Q: What does SevenNet-l3i5 (machine-learned potential) give for Na2GeO3 (Cmc21)?
A: The formation energy is -1.80 eV per atom.

Q: What does PET-OMat-S (machine-learned potential) give for monoclinic Al₃InP₂As₂ (Pm, no. 6)?
A: The formation energy is -0.46 eV per atom.

Q: What does DFT (PBE) give for B2 TiZn (remark: doubtful: it includes the strain energy of another functional's geometry)?
A: The formation energy is -0.18 eV per atom.

Task: estimate the DFT (r2SCAN) result for orthorhombic Ni₆In₂BiSb (Pmm2, no. 25) (remark: doubtful: it includes the strain energy of another functional's geometry).
Answer: formation energy 0.00 eV per atom

Task: estimate the DFT (PBE) result for Ga6P2NAs3 (P31m).
Answer: formation energy -0.28 eV per atom

Q: What does RPBE give for TiMoN2 (P-6m2)?
A: The formation energy is -0.96 eV per atom.

Q: What does DFT (PBE) give for tetragonal Ti₂Sb (I4/mmm, no. 139)?
A: The formation energy is -0.47 eV per atom.

Q: What does SevenNet-l3i5+D3(BJ) (machine-learned potential) give for hexagonal lanthanum oxide (P3̄m1, no. 164)?
A: The formation energy is -3.52 eV per atom.
When it is measured, the formation enthalpy is -1790 kJ/mol (298 K, thermochemical tables).

Q: What does r2SCAN+D3(BJ) give for AlSb (aluminum antimonide)?
A: The formation energy is -0.22 eV per atom.
When it is measured, the formation enthalpy is -50.2 kJ/mol, or -0.26 eV/atom.

Q: What does DFT-LDA give for cubic Zn₄Se₃S (Pm3̄m, no. 221)?
A: The formation energy is -0.46 eV per atom.

Q: What does DFT (PBE) give for tetragonal Ba₄BiSb (I4mm, no. 107)?
A: The formation energy is -0.82 eV per atom.

Q: What does revPBE+D3(BJ) give for Ba3SrH6N2Se12 (P-6) (remark: doubtful: it includes the strain energy of another functional's geometry)?
A: The formation energy is -0.45 eV per atom.